| compound | symmetry | case | theory | remark | result | lab value |
|---|---|---|---|---|---|---|
| CsHgTlCl6 | P312 | +2% uniaxial strain along [11-20] | HSEsol | - | calculated smallest direct gap 3.250 eV | - |
| RbCuSe | P63/mmc | - | HSE | - | calculated smallest direct gap 1.351 eV | - |
| monoclinic GeCl3F3Si | No. 12 | at 4 gigapascals | HSE06+D3 | - | calculated smallest direct gap 6.341 eV; hole mass (harmonic mean over directions) 1.465 m_e | - |
| monoclinic TeAsI | No. 11 | - | HSE06+D3 | - | calculated smallest direct gap 1.343 eV; hole mass (harmonic mean over directions) 0.810 m_e | - |
| rhombohedral In3Ga4P6As | No. 160 | ε_biax = +3% in the (0001) plane, all other strains zero | HSE | - | calculated smallest direct gap 1.130 eV; energy relative to the unstrained cell 22.81 meV/atom; mean in-plane stress, positive in tension 4.957 GPa | - |
| AuCl3 | P21/c | at 2 GPa | GW (G0W0@r2SCAN) | - | calculated smallest direct gap 3.025 eV | - |
| orthorhombic CS2 | No. 64 | at 4 gigapascals | GW (G0W0@r2SCAN) | - | calculated smallest direct gap 4.276 eV | - |
| cubic NbRuFeIn | No. 216 | - | HSE | - | calculated smallest direct gap 1.389 eV; shear modulus (Hill average) 124.2 GPa; Young's modulus (Hill average) 313.5 GPa; elastic constant C11 360.6 GPa; elastic constant C12 148.8 GPa; elastic constant C44 138.2 GPa | - |
| BaZrO3 | I4/mcm | +2.25% shear strain between [100] and [001] | GW (G0W0@r2SCAN) | - | calculated smallest direct gap 4.916 eV; median energy of the optical transitions 10.05 eV | unstrained BaZrO3 (cubic perovskite, Pm-3m): smallest direct gap 4.86 eV (UV-visible transmittance) |
| monoclinic GeBr4 | No. 15 | at 8 gigapascals | revTPSS | - | calculated smallest direct gap 2.903 eV | - |
| LiTaO3 | Pnma | at 12 GPa | DD-r2SCANH | doubtful: the step to a band edge, which was taken from another method's bands, may not hold here | calculated smallest direct gap 5.220 eV | LiTaO3 (R3c) at ambient pressure: smallest direct gap 4.9 eV (298 K) |
| trigonal MgAl2GeO6 | No. 164 | -1.6% isotropic strain within the (0001) plane | GW (G0W0@HSE06) | - | calculated smallest direct gap 3.764 eV | - |
| trigonal BaSn2Te3 | No. 164 | +1.2% uniaxial deformation along [0001] | GGA-PBEsol | - | calculated smallest direct gap 0.549 eV | - |
| rhombohedral In2Al5As4P3 | No. 160 | at 1 gigapascals | HSE | - | calculated smallest direct gap 1.938 eV | - |
| monoclinic Hf3Se4Te2 | No. 12 | at 1.5 gigapascals | HSE06+D3(BJ) | - | calculated smallest direct gap 0.718 eV | - |
| tetragonal Cs2InCl5 | No. 123 | -0.5% uniaxial deformation along [100] | MN12-SX | - | calculated smallest direct gap 3.819 eV | - |
| Na2ZrF6 | P-31m | - | HSE | - | calculated smallest direct gap 9.401 eV | - |
| bromoform (CHBr3) | No. 173 | - | revM06 | - | calculated smallest direct gap 6.901 eV | - |
| triclinic C6H2B2Cl2O4 | No. 2 | - | DD-RSH-CAM | - | calculated smallest direct gap 6.561 eV | - |
| rhombohedral Cu3TaS3Te | No. 160 | - | GGA-PBEsol | - | calculated smallest direct gap 2.055 eV | - |
| monoclinic CuGaOS | No. 14 | - | HSE | - | calculated smallest direct gap 1.426 eV; median energy of the optical transitions 6.917 eV | - |
| orthorhombic PbTaNO2 | No. 74 | - | mBJ | - | calculated smallest direct gap 1.808 eV | - |
| tetragonal SeO2 | No. 135 | +4.5% shear, axes [110] and [001] | HSE06+D3(BJ) | - | calculated smallest direct gap 5.281 eV; median energy of the optical transitions 8.551 eV | - |
| monoclinic C7H3F2P | No. 11 | - | PBEsol0 | - | calculated smallest direct gap 4.388 eV | - |
| hexagonal BaHSeI | No. 186 | lattice fixed to that of BaHSI | PBEsol+D3(BJ) | - | calculated smallest direct gap 3.301 eV | - |
| tetragonal Ca2AgCuS2F2 | No. 115 | lattice fixed to that of Sr2AgCuS2F2 | B1WC | - | calculated smallest direct gap 2.013 eV; median energy of the optical transitions 6.703 eV | - |
| trigonal CdBe7S5Se3 | No. 156 | - | r2SCAN0 | - | calculated smallest direct gap 3.898 eV | - |
| C6H8Cl2N2Ni | P2/c | - | M06-2X | - | calculated smallest direct gap 7.408 eV | - |
| monoclinic RbTlIn2Cl4 | No. 10 | - | HSE | - | calculated smallest direct gap 2.721 eV | - |
| rhombohedral Li3NbSeTe3 | No. 160 | - | HSE | - | calculated smallest direct gap 2.716 eV; hole mass (harmonic mean over directions) 1.065 m_e | - |
| rhombohedral Na2MgHgF6 | No. 146 | - | evGW0@r2SCAN | - | calculated smallest direct gap 6.408 eV | - |
| orthorhombic ScB2N3 | No. 38 | - | HSE | - | calculated smallest direct gap 1.981 eV | - |